Mn2 O15 Sr3 Ti4 in C2/m, no. 12; PBE+U; magnetic moment: 0.25 μB/atom
CoZnAl in F-43m; DFT-PBEsol; average volume per atom: 14.4 Å³/atom
Ge1 O4 Si1 in C2/m, no. 12; HSE06@PBE; theoretical smallest direct gap: 4.951 eV
Bi2 Se1 Te2 in R-3m, no. 166; PBE+D3(BJ) (remark: without LO-TO splitting); highest optical phonon frequency at Γ: 150 1/cm [expt.: highest zone-centre phonon = 155 cm⁻¹ (at 10 K, by Raman scattering, on a single crystal)]